Relaxed structures from a DFT study of Zr on Zn's site in ZnTe (F-43m)

They can include metastable forms and reference structures, such as a clean host or a free molecule. Learned potentials proposed many of the starting structures, and made any amorphous part.

A periodic cell (Te27Zn26Zr, charge +2), relaxed in r2SCAN+rVV10 with forces of up to 0.15 eV/Å left:
54
Lattice="9.1221 0 -9.1221 0 9.1221 -9.1221 9.1221 9.1221 0" pbc="T T T"
Zn 12.068 12.069 -18.174
Zn 15.098 15.115 -18.052
Te 10.48 10.481 -16.893
Te 13.617 13.605 -16.669
Te 16.73 16.729 -16.703
Zn 12.068 9.21 -15.304
Zn 9.199 12.067 -15.305
Te 13.623 10.691 -13.751
Te 10.702 13.605 -13.758
Te 10.679 7.646 -13.67
Te 7.651 10.673 -13.66
Te 16.738 13.694 -13.653
Te 13.713 16.72 -13.656
Zn 9.323 15.114 -12.272
Zn 15.134 9.345 -12.236
Zn 6.124 6.113 -12.125
Zn 9.132 9.127 -12.143
Zn 12.192 12.188 -12.115
Te 10.688 4.581 -10.599
Te 7.629 7.616 -10.621
Te 13.756 7.625 -10.612
Te 16.786 10.635 -10.582
Te 4.59 10.671 -10.598
Te 10.657 10.652 -10.639
Te 7.633 13.748 -10.616
Te 13.716 13.695 -10.634
Te 10.67 16.727 -10.638
Zn 3.116 6.064 -9.051
Zn 9.133 6.101 -9.116
Zn 6.107 9.127 -9.117
Zn 12.159 9.189 -9.063
Zn 9.186 12.163 -9.064
Zn 6.073 3.112 -9.043
Te 7.65 4.58 -7.562
Te 4.581 7.645 -7.569
Te 10.658 7.607 -7.591
Te 7.613 10.652 -7.593
Te 13.704 10.663 -7.575
Te 10.672 13.697 -7.575
Zn 3.07 3.072 -6.057
Zn 6.072 6.082 -6.082
Zn 12.186 6.134 -6.064
Zn 9.188 9.19 -6.091
Zn 6.139 12.188 -6.058
Zn 6.058 0.082 -5.999
Zn 0.073 6.065 -6.01
Te 4.581 4.578 -4.544
Te 7.64 7.626 -4.492
Te 10.674 10.664 -4.544
Zn 3.124 0.082 -3.067
Zn 6.069 3.042 -3.057
Zn 0.083 3.112 -3.051
Zn 3.043 6.083 -3.057
Zr 7.84 7.802 -1.289

A periodic cell (Te27Zn26Zr, charge +1, atomic moments summing to 0.7 μB), relaxed in r2SCAN+rVV10 with forces of up to 0.24 eV/Å left:
54
Lattice="9.1221 0 -9.1221 0 9.1221 -9.1221 9.1221 9.1221 0" pbc="T T T"
Zn 12.062 12.059 -18.18
Zn 15.068 15.132 -18.029
Te 10.487 10.466 -16.888
Te 13.613 13.574 -16.663
Te 16.711 16.721 -16.685
Zn 12.083 9.216 -15.287
Zn 9.192 12.056 -15.314
Zn 9.169 6.093 -15.153
Zn 15.255 12.173 -15.16
Zn 12.192 15.232 -15.185
Te 10.711 13.574 -13.765
Te 10.671 7.645 -13.667
Te 7.632 10.668 -13.67
Te 13.656 10.655 -13.718
Te 16.743 13.697 -13.654
Te 13.707 16.718 -13.664
Zn 9.346 15.123 -12.3
Zn 9.187 3.101 -12.155
Zn 12.168 6.102 -12.169
Zn 9.126 9.137 -12.151
Zn 15.203 9.36 -12.159
Zn 6.117 6.109 -12.134
Zn 12.21 12.172 -12.121
Te 10.687 16.716 -10.661
Te 10.69 4.587 -10.604
Te 7.626 7.616 -10.623
Te 13.722 7.624 -10.589
Te 4.582 10.667 -10.617
Te 10.653 10.654 -10.635
Te 13.716 13.696 -10.633
Te 7.629 13.757 -10.62
Te 16.839 10.686 -10.527
Zn 6.088 3.101 -9.063
Zn 3.096 6.092 -9.083
Zn 9.135 6.099 -9.114
Zn 6.1 9.138 -9.12
Zn 12.159 9.188 -9.056
Zn 9.179 12.182 -9.073
Te 7.645 4.585 -7.56
Te 4.58 7.646 -7.577
Te 10.664 7.603 -7.584
Te 7.62 10.656 -7.593
Te 13.695 10.679 -7.571
Te 10.669 13.713 -7.581
Zn 3.066 3.095 -6.059
Zn 6.082 6.102 -6.081
Zn 9.194 9.187 -6.086
Zn 6.061 0.047 -6.036
Te 10.677 10.681 -4.55
Te 4.586 4.598 -4.541
Te 7.661 7.62 -4.52
Zn 3.09 0.047 -3.062
Zn 6.079 3.059 -3.049
Zr 7.793 7.761 -1.334

A periodic cell (Te27Zn26Zr, charge -4), relaxed in HSE06:
54
Lattice="9.1221 0 -9.1221 0 9.1221 -9.1221 9.1221 9.1221 0" pbc="T T T"
Zn 15.212 15.227 -18.062
Zr 9.618 9.58 -17.768
Te 13.589 13.604 -16.884
Te 16.771 16.771 -16.673
Te 11.15 11.117 -16.234
Zn 15.024 12.215 -15.192
Zn 12.181 15.038 -15.208
Zn 9.084 6.133 -15.107
Zn 6.123 9.101 -15.12
Te 13.615 10.533 -13.767
Te 10.501 13.607 -13.803
Te 16.672 13.663 -13.69
Te 13.669 16.659 -13.718
Te 10.652 7.603 -13.576
Te 7.597 10.667 -13.585
Zn 12.187 12.216 -12.361
Zn 9.324 15.228 -12.178
Zn 9.133 3.169 -12.101
Zn 6.106 6.112 -12.149
Zn 12.242 6.192 -12.079
Zn 3.15 9.101 -12.14
Zn 9.159 9.173 -12.112
Zn 15.242 9.382 -12.14
Zn 6.175 12.254 -12.09
Te 4.679 10.672 -10.663
Te 13.673 13.676 -10.707
Te 10.727 4.66 -10.608
Te 7.645 7.618 -10.611
Te 13.806 7.697 -10.583
Te 10.706 10.717 -10.627
Te 16.802 10.746 -10.572
Te 7.68 13.805 -10.586
Te 10.708 16.776 -10.619
Zn 3.139 6.15 -9.161
Zn 6.141 3.182 -9.14
Zn 9.18 6.122 -9.079
Zn 6.147 9.177 -9.098
Zn 12.225 9.196 -9.086
Zn 9.179 12.239 -9.084
Te 4.68 7.615 -7.598
Te 10.71 7.649 -7.552
Te 7.638 10.72 -7.553
Te 13.766 10.712 -7.552
Te 10.702 13.777 -7.553
Te 7.645 4.655 -7.539
Zn 8.308 2.091 -6.998
Zn 2.128 8.271 -6.998
Zn 3.104 3.12 -6.037
Zn 6.184 6.196 -6.024
Zn 9.178 9.198 -6.035
Te 4.636 4.649 -4.506
Te 7.678 7.7 -4.455
Te 10.713 10.713 -4.493
Zn 2.14 2.091 -0.838

A periodic cell (Te27Zn26Zr, charge -3, net moment 1 μB), relaxed in HSE06:
54
Lattice="9.1221 0 -9.1221 0 9.1221 -9.1221 9.1221 9.1221 0" pbc="T T T"
Te 10.578 10.691 -16.805
Te 16.659 16.825 -16.822
Te 13.653 13.652 -16.686
Zn 18.141 15.313 -15.331
Zn 12.142 9.31 -15.244
Zn 15.108 12.104 -15.097
Te 10.591 7.663 -13.779
Te 7.558 10.679 -13.757
Te 16.715 13.759 -13.779
Te 10.688 13.621 -13.68
Te 13.729 10.494 -13.612
Te 13.645 16.673 -13.634
Zn 12.105 6.163 -12.223
Zn 9.093 9.179 -12.21
Zn 12.332 12.179 -12.181
Zn 15.126 15.093 -12.104
Zn 12.126 18.216 -12.143
Te 16.253 11.092 -11.218
Te 10.636 4.609 -10.685
Te 7.567 7.616 -10.695
Te 4.542 10.671 -10.675
Te 10.625 10.682 -10.68
Te 7.564 13.751 -10.673
Te 10.601 16.71 -10.652
Te 13.576 7.594 -10.633
Te 13.786 13.562 -10.497
Zr 17.831 9.574 -9.63
Zn 12.203 15.182 -9.271
Zn 9.088 12.207 -9.162
Zn 12.136 3.075 -9.124
Zn 9.058 6.08 -9.141
Zn 15.112 6.112 -9.077
Zn 6.056 9.132 -9.133
Zn 12.107 9.139 -9.123
Zn 6.953 1.98 -8.334
Te 7.497 4.579 -7.676
Te 10.606 13.744 -7.651
Te 4.477 7.64 -7.645
Te 10.592 7.588 -7.62
Te 7.566 10.677 -7.618
Te 13.567 10.621 -7.54
Zn 9.12 3.15 -6.166
Zn 6.049 6.127 -6.158
Zn 12.118 6.078 -6.078
Zn 9.08 9.132 -6.1
Zn 15.118 9.061 -6.072
Zn 12.093 12.211 -6.104
Te 4.516 4.605 -4.597
Te 7.589 7.567 -4.644
Te 10.637 10.64 -4.592
Zn 0.038 3.122 -3.133
Zn 6.069 3.089 -3.079
Zn 9.17 6.099 -3.14
Zn 7.024 8.227 -2.066

A periodic cell (Te27Zn26Zr, charge -2, net moment 2 μB), relaxed in HSE06:
54
Lattice="9.1221 0 -9.1221 0 9.1221 -9.1221 9.1221 9.1221 0" pbc="T T T"
Te 16.652 16.711 -16.773
Te 10.631 10.641 -16.731
Te 13.65 13.602 -16.664
Zn 18.175 15.254 -15.262
Zn 12.188 9.227 -15.174
Zn 15.209 18.22 -15.218
Zn 15.106 12.058 -15.093
Te 16.699 13.71 -13.751
Te 10.613 7.614 -13.736
Te 7.583 10.653 -13.694
Te 10.698 13.604 -13.712
Te 13.67 16.735 -13.696
Te 13.789 10.431 -13.571
Zn 12.269 12.06 -12.257
Zn 9.116 3.121 -12.186
Zn 12.133 6.112 -12.189
Zn 9.126 9.137 -12.178
Zn 15.188 15.186 -12.18
Zn 12.148 18.216 -12.154
Te 16.29 10.956 -11.083
Te 10.642 4.577 -10.651
Te 7.584 7.605 -10.659
Te 4.548 10.651 -10.657
Te 10.638 10.66 -10.656
Te 7.582 13.733 -10.656
Te 13.615 13.713 -10.666
Te 10.59 16.711 -10.711
Te 13.611 7.571 -10.639
Zr 17.913 9.396 -9.453
Zn 12.104 15.256 -9.189
Zn 12.138 3.041 -9.106
Zn 6.061 3.122 -9.137
Zn 9.117 6.102 -9.128
Zn 15.081 6.054 -9.069
Zn 6.066 9.135 -9.114
Zn 12.165 9.13 -9.136
Zn 9.094 12.191 -9.147
Te 7.594 4.575 -7.606
Te 4.506 7.614 -7.628
Te 10.64 7.615 -7.605
Te 7.587 10.658 -7.602
Te 13.691 10.656 -7.617
Te 10.621 13.705 -7.623
Zn 9.134 3.042 -6.103
Zn 6.057 6.11 -6.113
Zn 12.152 6.073 -6.088
Zn 9.11 9.128 -6.078
Zn 12.139 12.16 -6.107
Te 4.536 4.566 -4.586
Te 7.606 7.568 -4.634
Te 10.632 10.653 -4.554
Zn 9.167 6.052 -3.156
Zn 6.078 3.078 -3.039
Zn 7.146 8.077 -1.976

A periodic cell (Te27Zn26Zr, charge -1, net moment 1 μB), relaxed in HSE06:
54
Lattice="9.1221 0 -9.1221 0 9.1221 -9.1221 9.1221 9.1221 0" pbc="T T T"
Zn 12.061 12.053 -18.172
Zn 15.083 15.182 -18.056
Te 10.508 10.434 -16.873
Te 16.751 16.774 -16.759
Te 13.635 13.576 -16.679
Zn 12.123 9.218 -15.252
Zn 9.203 12.049 -15.318
Zn 9.106 6.136 -15.217
Zn 15.25 12.172 -15.158
Zn 12.199 15.207 -15.184
Te 10.711 13.565 -13.752
Te 10.664 7.624 -13.675
Te 13.712 10.636 -13.668
Te 7.61 10.668 -13.681
Te 16.753 13.705 -13.661
Te 13.694 16.743 -13.674
Zn 9.339 15.151 -12.283
Zn 6.095 6.108 -12.151
Zn 9.131 9.147 -12.167
Zn 9.111 3.043 -12.116
Zn 12.173 6.116 -12.125
Zn 3.025 9.123 -12.141
Zn 15.276 9.368 -12.075
Zn 6.111 12.214 -12.139
Zn 12.224 12.167 -12.127
Te 10.675 4.564 -10.619
Te 7.625 7.615 -10.626
Te 4.574 10.666 -10.639
Te 10.65 10.662 -10.626
Te 13.708 13.705 -10.615
Te 7.647 13.753 -10.617
Te 10.605 16.765 -10.621
Te 13.641 7.621 -10.536
Te 16.992 10.681 -10.378
Zn 6.13 3.041 -9.138
Zn 3.03 6.136 -9.136
Zn 9.139 6.077 -9.107
Zn 6.085 9.145 -9.116
Zn 12.155 9.181 -9.051
Zn 9.158 12.211 -9.093
Te 7.629 4.562 -7.572
Te 4.58 7.621 -7.581
Te 10.664 7.595 -7.58
Te 7.629 10.657 -7.597
Te 13.697 10.691 -7.576
Te 10.666 13.723 -7.579
Zn 6.1 0.004 -6.099
Zn 3.071 3.099 -6.05
Zn 6.128 6.116 -6.065
Zn 9.193 9.173 -6.078
Te 7.728 7.599 -4.582
Te 4.592 4.615 -4.53
Te 10.671 10.69 -4.544
Zr 7.66 7.76 -1.458

A periodic cell (Te27Zn26Zr, charge -1, net moment 3 μB), relaxed in HSE06 with forces of up to 0.11 eV/Å left:
54
Lattice="9.1221 0 -9.1221 0 9.1221 -9.1221 9.1221 9.1221 0" pbc="T T T"
Zn 12.056 12.042 -18.176
Zn 15.135 15.177 -18.01
Te 10.472 10.43 -16.906
Te 13.623 13.588 -16.695
Te 16.773 16.789 -16.711
Zn 12.091 9.208 -15.284
Zn 9.2 12.04 -15.32
Zn 9.113 6.136 -15.199
Zn 6.103 9.129 -15.207
Zn 15.25 12.185 -15.173
Zn 12.193 15.209 -15.183
Te 10.68 13.587 -13.753
Te 10.674 7.628 -13.665
Te 7.61 10.665 -13.677
Te 13.665 10.654 -13.712
Te 16.753 13.694 -13.653
Te 13.694 16.742 -13.675
Zn 6.094 6.107 -12.153
Zn 9.135 9.151 -12.163
Zn 9.362 15.169 -12.234
Zn 9.119 3.044 -12.108
Zn 12.195 6.125 -12.125
Zn 3.04 9.127 -12.14
Zn 15.24 9.423 -12.128
Zn 12.203 12.182 -12.127
Te 10.684 4.573 -10.614
Te 7.622 7.616 -10.627
Te 13.733 7.639 -10.602
Te 4.576 10.662 -10.639
Te 10.665 10.655 -10.62
Te 7.629 13.721 -10.625
Te 13.716 13.693 -10.617
Te 10.656 16.785 -10.596
Te 16.902 10.64 -10.465
Zn 6.137 3.044 -9.126
Zn 3.049 6.135 -9.132
Zn 9.143 6.086 -9.104
Zn 6.089 9.15 -9.112
Zn 12.198 9.156 -9.075
Zn 9.155 12.215 -9.096
Te 7.636 4.57 -7.565
Te 4.587 7.624 -7.575
Te 10.67 7.608 -7.58
Te 7.634 10.654 -7.585
Te 13.706 10.687 -7.569
Te 10.663 13.737 -7.584
Zn 3.062 3.099 -6.06
Zn 6.126 6.122 -6.051
Zn 9.175 9.153 -6.046
Te 4.588 4.6 -4.537
Te 7.651 7.633 -4.516
Te 10.678 10.685 -4.537
Zn 6.103 3.078 -3.025
Zr 7.666 7.656 -1.457

A periodic cell (Te27Zn26Zr, charge +2), relaxed in DD-RSH-CAM:
54
Lattice="9.1221 0 -9.1221 0 9.1221 -9.1221 9.1221 9.1221 0" pbc="T T T"
Te 10.639 10.663 -16.732
Te 13.67 13.667 -16.7
Te 16.616 16.643 -16.61
Te 10.642 7.615 -13.665
Te 7.615 10.643 -13.655
Te 13.68 10.671 -13.686
Te 10.668 13.666 -13.697
Te 16.7 13.671 -13.671
Te 13.683 16.704 -13.683
Zn 6.098 6.104 -12.143
Zn 9.125 9.125 -12.134
Zn 12.146 12.152 -12.142
Te 16.703 10.694 -10.656
Te 13.693 13.671 -10.664
Te 10.762 16.645 -10.745
Te 10.639 4.588 -10.637
Te 7.604 7.605 -10.639
Te 13.67 7.612 -10.64
Te 4.591 10.644 -10.629
Te 10.639 10.64 -10.638
Te 7.616 13.676 -10.63
Zn 9.122 6.114 -9.121
Zn 6.109 9.125 -9.117
Zn 12.138 9.123 -9.124
Zn 9.123 12.143 -9.12
Zr 9.102 18.117 -9.141
Zn 6.023 3.11 -9.039
Zn 3.125 6.016 -9.045
Te 7.607 4.588 -7.604
Te 4.579 7.614 -7.598
Te 10.64 7.604 -7.604
Te 7.606 10.639 -7.603
Te 13.653 10.641 -7.612
Te 10.63 13.674 -7.611
Zn 3.04 3.061 -6.079
Zn 6.074 6.085 -6.065
Zn 12.147 6.104 -6.098
Zn 9.12 9.122 -6.105
Zn 6.102 12.152 -6.098
Zn 6.002 0.107 -5.999
Zn 9.049 3.101 -6.03
Zn 0.071 6.017 -5.996
Zn 3.089 9.082 -6.032
Te 4.561 4.557 -4.56
Te 7.606 7.612 -4.571
Te 10.63 10.64 -4.587
Zn 3.125 0.108 -3.12
Zn 0.079 3.108 -3.094
Zn 9.065 6.016 -3.117
Zn 6.028 9.081 -3.094
Zn 6.085 3.064 -3.039
Zn 3.054 6.085 -3.05
Zn 3.092 3.102 -0.074
Zn 6.003 6.015 -0.064

A periodic cell (Te27Zn26Zr, charge +1, net moment 1 μB), relaxed in DD-RSH-CAM:
54
Lattice="9.1221 0 -9.1221 0 9.1221 -9.1221 9.1221 9.1221 0" pbc="T T T"
Te 10.674 10.72 -16.701
Te 13.665 13.659 -16.706
Te 16.591 16.601 -16.615
Te 10.637 7.612 -13.683
Te 7.611 10.64 -13.672
Te 13.682 10.653 -13.682
Te 10.66 13.665 -13.692
Te 16.708 13.669 -13.675
Te 13.683 16.71 -13.683
Zn 6.093 6.095 -12.15
Zn 9.124 9.127 -12.148
Zn 12.156 12.155 -12.149
Te 16.681 10.743 -10.677
Te 13.696 13.666 -10.656
Te 10.774 16.606 -10.75
Te 10.647 4.591 -10.646
Te 7.603 7.604 -10.64
Te 13.677 7.61 -10.641
Te 4.581 10.645 -10.638
Te 10.64 10.639 -10.638
Te 7.606 13.675 -10.639
Zn 6.049 3.094 -9.067
Zn 3.109 6.029 -9.08
Zn 9.123 6.103 -9.12
Zn 6.096 9.128 -9.12
Zn 12.152 9.128 -9.12
Zn 9.124 12.158 -9.12
Zr 9.107 18.133 -9.134
Te 7.6 4.591 -7.593
Te 4.57 7.611 -7.599
Te 10.642 7.604 -7.601
Te 7.606 10.639 -7.603
Te 13.666 10.644 -7.604
Te 10.639 13.675 -7.604
Zn 3.039 3.053 -6.074
Zn 9.079 3.087 -6.051
Zn 6.074 6.1 -6.062
Zn 12.153 6.094 -6.09
Zn 3.066 9.11 -6.057
Zn 9.123 9.127 -6.092
Zn 6.092 12.155 -6.089
Zn 6.028 0.066 -6.027
Zn 0.034 6.036 -6.026
Te 4.561 4.561 -4.56
Te 7.609 7.612 -4.557
Te 10.635 10.64 -4.57
Zn 3.099 0.068 -3.092
Zn 0.05 3.095 -3.073
Zn 9.094 6.032 -3.094
Zn 3.051 6.1 -3.054
Zn 6.057 9.109 -3.062
Zn 6.085 3.054 -3.045
Zn 3.069 3.084 -0.048
Zn 6.01 6.02 -0.035

A periodic cell (Te27Zn26Zr, net moment 2 μB), relaxed in DD-RSH-CAM:
54
Lattice="9.1221 0 -9.1221 0 9.1221 -9.1221 9.1221 9.1221 0" pbc="T T T"
Zn 12.033 12.031 -18.176
Zn 15.119 15.135 -18.013
Te 10.407 10.408 -16.965
Te 13.595 13.576 -16.684
Te 16.767 16.771 -16.724
Zn 12.038 9.208 -15.335
Zn 9.195 12.031 -15.339
Zn 9.131 6.108 -15.187
Zn 6.107 9.143 -15.182
Zn 15.242 12.184 -15.171
Zn 12.192 15.228 -15.177
Te 13.613 10.659 -13.759
Te 10.682 13.58 -13.773
Te 10.674 7.627 -13.672
Te 7.628 10.677 -13.663
Te 16.751 13.689 -13.653
Te 13.707 16.737 -13.662
Zn 9.136 9.137 -12.16
Zn 15.191 9.407 -12.179
Zn 9.365 15.144 -12.244
Zn 9.149 3.057 -12.119
Zn 6.107 6.1 -12.142
Zn 12.202 6.125 -12.139
Zn 3.068 9.146 -12.138
Zn 6.11 12.21 -12.141
Zn 12.199 12.185 -12.133
Te 10.691 4.586 -10.616
Te 7.626 7.616 -10.624
Te 13.751 7.658 -10.587
Te 4.59 10.679 -10.62
Te 10.663 10.653 -10.628
Te 7.657 13.739 -10.591
Te 13.716 13.689 -10.622
Te 10.649 16.782 -10.595
Te 16.86 10.633 -10.509
Zn 6.127 3.058 -9.102
Zn 3.064 6.11 -9.119
Zn 9.139 6.089 -9.11
Zn 6.092 9.137 -9.113
Zn 12.184 9.181 -9.062
Zn 9.183 12.181 -9.069
Te 7.633 4.584 -7.559
Te 4.58 7.627 -7.575
Te 10.666 7.61 -7.584
Te 7.625 10.653 -7.587
Te 13.717 10.679 -7.566
Te 10.678 13.719 -7.573
Zn 3.073 3.084 -6.055
Zn 9.189 9.181 -6.064
Zn 6.111 6.124 -6.048
Te 4.594 4.6 -4.534
Te 7.662 7.658 -4.498
Te 10.685 10.68 -4.531
Zr 7.758 7.737 -1.368

A periodic cell (Te27Zn26Zr, charge -2), relaxed in DD-RSH-CAM with forces of up to 0.18 eV/Å left:
54
Lattice="9.1221 0 -9.1221 0 9.1221 -9.1221 9.1221 9.1221 0" pbc="T T T"
Te 16.669 16.874 -16.861
Te 10.579 10.654 -16.785
Te 13.636 13.635 -16.673
Zn 18.16 15.343 -15.359
Zn 12.165 9.271 -15.214
Zn 15.117 18.158 -15.161
Zn 15.099 12.077 -15.096
Te 10.589 7.655 -13.769
Te 7.566 10.669 -13.751
Te 16.679 13.8 -13.822
Te 10.721 13.577 -13.661
Te 13.772 10.441 -13.582
Te 13.626 16.658 -13.602
Zn 12.122 6.169 -12.222
Zn 9.1 9.172 -12.196
Zn 12.374 12.135 -12.151
Zn 15.116 15.079 -12.075
Zn 12.118 18.221 -12.118
Te 16.267 11.093 -11.259
Te 10.633 4.614 -10.689
Te 7.562 7.614 -10.696
Te 4.553 10.67 -10.664
Te 10.629 10.679 -10.671
Te 7.57 13.77 -10.657
Te 13.604 7.613 -10.638
Te 10.59 16.685 -10.61
Te 13.827 13.512 -10.45
Zr 17.875 9.63 -9.669
Zn 9.091 12.203 -9.156
Zn 12.221 15.139 -9.243
Zn 12.127 3.073 -9.139
Zn 9.049 6.078 -9.149
Zn 15.095 6.102 -9.052
Zn 6.063 9.123 -9.123
Zn 12.107 9.138 -9.116
Zn 6.872 2.052 -8.415
Te 7.494 4.567 -7.668
Te 4.479 7.628 -7.643
Te 10.584 7.582 -7.616
Te 7.566 10.68 -7.617
Te 10.605 13.735 -7.638
Te 13.573 10.605 -7.516
Zn 9.107 3.149 -6.142
Zn 6.017 6.106 -6.145
Zn 12.106 6.076 -6.071
Zn 9.077 9.143 -6.096
Zn 12.103 12.222 -6.088
Te 4.524 4.592 -4.571
Te 7.596 7.545 -4.643
Te 10.639 10.637 -4.581
Zn 0.044 3.201 -3.216
Zn 9.187 6.063 -3.154
Zn 6.089 3.086 -3.063
Zn 7.027 8.235 -2.114

A periodic cell (Te27Zn26Zr, charge -3, net moment 1 μB), relaxed in DD-RSH-CAM with forces of up to 0.10 eV/Å left:
54
Lattice="9.1221 0 -9.1221 0 9.1221 -9.1221 9.1221 9.1221 0" pbc="T T T"
Te 16.678 16.852 -16.85
Te 10.573 10.683 -16.806
Te 13.657 13.645 -16.674
Zn 18.134 15.322 -15.342
Zn 12.146 9.317 -15.237
Zn 15.105 12.088 -15.078
Te 10.587 7.664 -13.787
Te 7.556 10.683 -13.77
Te 16.714 13.762 -13.782
Te 10.7 13.608 -13.673
Te 13.753 10.453 -13.581
Te 13.647 16.665 -13.624
Zn 12.101 6.166 -12.23
Zn 9.091 9.182 -12.218
Zn 12.357 12.168 -12.171
Zn 15.124 15.075 -12.09
Zn 12.123 18.21 -12.131
Te 16.231 11.085 -11.218
Te 10.64 4.609 -10.682
Te 7.566 7.62 -10.702
Te 4.547 10.673 -10.676
Te 10.62 10.691 -10.686
Te 7.56 13.767 -10.676
Te 13.573 7.603 -10.639
Te 10.594 16.703 -10.637
Te 13.815 13.53 -10.459
Zr 17.849 9.594 -9.65
Zn 12.211 15.17 -9.276
Zn 9.085 12.215 -9.165
Zn 12.137 3.07 -9.121
Zn 9.055 6.08 -9.147
Zn 15.11 6.119 -9.068
Zn 6.056 9.13 -9.131
Zn 12.101 9.146 -9.127
Zn 6.947 1.989 -8.336
Te 7.481 4.585 -7.688
Te 10.604 13.749 -7.651
Te 4.466 7.645 -7.646
Te 10.591 7.589 -7.622
Te 7.564 10.686 -7.621
Te 13.562 10.627 -7.541
Zn 9.118 3.156 -6.175
Zn 6.036 6.13 -6.162
Zn 12.117 6.079 -6.077
Zn 9.078 9.139 -6.103
Zn 15.119 9.05 -6.079
Zn 12.087 12.217 -6.1
Te 7.58 7.576 -4.653
Te 4.517 4.606 -4.593
Te 10.639 10.635 -4.585
Zn 0.032 3.12 -3.129
Zn 6.075 3.09 -3.079
Zn 9.173 6.101 -3.148
Zn 7.022 8.222 -2.074

A periodic cell (Te27Zn26Zr, charge -4), relaxed in DD-RSH-CAM:
54
Lattice="9.1221 0 -9.1221 0 9.1221 -9.1221 9.1221 9.1221 0" pbc="T T T"
Zn 15.203 15.218 -18.054
Zr 9.614 9.575 -17.773
Te 13.557 13.572 -16.923
Te 16.776 16.773 -16.683
Te 11.145 11.109 -16.24
Zn 14.997 12.204 -15.202
Zn 12.171 15.01 -15.219
Zn 9.081 6.137 -15.102
Zn 6.13 9.097 -15.117
Te 13.582 10.494 -13.799
Te 10.463 13.574 -13.835
Te 16.658 13.652 -13.697
Te 13.659 16.646 -13.728
Te 10.659 7.609 -13.566
Te 7.602 10.676 -13.575
Zn 12.177 12.205 -12.388
Zn 9.333 15.218 -12.187
Zn 9.133 3.173 -12.096
Zn 6.106 6.112 -12.149
Zn 12.257 6.198 -12.074
Zn 3.153 9.098 -12.134
Zn 9.165 9.18 -12.105
Zn 15.235 9.395 -12.147
Zn 6.179 12.271 -12.086
Te 4.689 10.681 -10.658
Te 13.664 13.667 -10.721
Te 10.739 4.67 -10.601
Te 7.647 7.619 -10.609
Te 13.822 7.704 -10.58
Te 10.714 10.727 -10.622
Te 16.809 10.74 -10.565
Te 7.685 13.82 -10.581
Te 10.698 16.779 -10.616
Zn 3.143 6.155 -9.163
Zn 6.146 3.186 -9.141
Zn 9.186 6.126 -9.072
Zn 6.154 9.185 -9.091
Zn 12.232 9.198 -9.085
Zn 9.182 12.246 -9.081
Te 4.689 7.623 -7.59
Te 7.652 4.665 -7.527
Te 10.717 7.655 -7.544
Te 7.643 10.73 -7.545
Te 13.776 10.716 -7.549
Te 10.706 13.789 -7.549
Zn 8.303 2.102 -6.989
Zn 2.138 8.263 -6.987
Zn 3.102 3.118 -6.039
Zn 6.189 6.203 -6.009
Zn 9.179 9.199 -6.027
Te 4.634 4.65 -4.509
Te 10.717 10.717 -4.484
Te 7.681 7.706 -4.439
Zn 2.151 2.102 -0.843

A periodic cell (Te27Zn26Zr, charge -2, net moment 2 μB), relaxed in DD-RSH-CAM:
54
Lattice="9.1221 0 -9.1221 0 9.1221 -9.1221 9.1221 9.1221 0" pbc="T T T"
Te 16.664 16.726 -16.795
Te 10.634 10.629 -16.728
Te 13.65 13.592 -16.652
Zn 18.172 15.259 -15.271
Zn 12.197 9.228 -15.165
Zn 15.217 18.215 -15.22
Zn 15.102 12.04 -15.076
Te 16.699 13.709 -13.755
Te 10.609 7.615 -13.742
Te 7.583 10.655 -13.691
Te 10.71 13.594 -13.712
Te 13.673 16.736 -13.694
Te 13.817 10.388 -13.543
Zn 12.286 12.042 -12.261
Zn 9.113 3.116 -12.185
Zn 12.131 6.113 -12.196
Zn 9.128 9.137 -12.178
Zn 15.188 15.181 -12.179
Zn 12.146 18.211 -12.145
Te 16.273 10.94 -11.1
Te 7.583 7.605 -10.66
Te 13.61 7.583 -10.65
Te 4.551 10.653 -10.658
Te 10.636 10.668 -10.657
Te 13.611 13.712 -10.666
Te 7.58 13.752 -10.656
Te 10.568 16.726 -10.699
Te 10.644 4.577 -10.649
Zr 17.91 9.431 -9.456
Zn 9.09 12.2 -9.151
Zn 12.094 15.261 -9.192
Zn 12.138 3.035 -9.105
Zn 6.062 3.116 -9.14
Zn 9.117 6.103 -9.129
Zn 15.071 6.056 -9.063
Zn 6.066 9.135 -9.113
Zn 12.165 9.137 -9.137
Te 7.595 4.575 -7.604
Te 4.501 7.615 -7.631
Te 10.64 7.619 -7.605
Te 7.586 10.667 -7.604
Te 13.696 10.654 -7.614
Te 10.623 13.706 -7.621
Zn 9.135 3.037 -6.104
Zn 6.05 6.111 -6.115
Zn 12.152 6.075 -6.088
Zn 9.109 9.135 -6.078
Zn 12.139 12.157 -6.108
Te 4.536 4.564 -4.586
Te 7.595 7.581 -4.636
Te 10.637 10.651 -4.549
Zn 9.173 6.054 -3.166
Zn 6.081 3.082 -3.036
Zn 7.144 8.07 -1.978
